compound, space group, theory, formation energy [eV per atom], observed
PtPb, "P6_3/mmc, No. 194", HSEsol, -0.4, formation enthalpy = -69.39 kJ/mol (high-temperature direct synthesis calorimetry)
β-Ga2Se3, -, MS2, -0.6, "Ga2Se3 (phase not stated): formation enthalpy = -406 kJ/mol (298 K, emf cell)"
Tl3VS4, "I-43m, No. 217", optB88-vdW, -0.7, -
ScAg2, "I4/mmm, No. 139", "PET-OMat (a learned potential that was trained on PBE), at its own relaxed structure and not DFT's", -0.3, -